First-principles data

Compound; Symmetry; lab value; Functional; Volume [Å³/atom]
Y2GaS; Cmcm; -; r²SCAN+rVV10; 22.2
PbMn4O9; C2/m; -; r²SCAN+U+rVV10; 13.2
Ba7Cu4PdIr4O24; Cmm2; -; r²SCAN+U; 13.6
TaNi2; I4/mmm; volume = 13.11 Å³/atom (diffraction); r2SCAN; 12.9
Bi2Sc2Hf2N3; P-3m1; -; r2SCAN; 17.1
Ba8Cr7ThF48; R-3; -; HSE06; 14.6
Cs2LiScCl6; Fm-3m; Cs2LiScCl6 (R-3m): volume = 27.66 Å³/atom (diffraction); r²SCAN+rVV10; 26.3
FeRu2OsGeSi3; P21; -; r2SCAN; 13.1
Ca5La6PdGa18O6S36; P1; -; HSE06; 22.1
LiCu2PS4; Pmn21; -; HSE06; 18.3
Sr2NiBi; Pnma; -; PBEsol; 29.8
Ba4Al5SiAsO12; I-4; -; r2SCAN; 18.6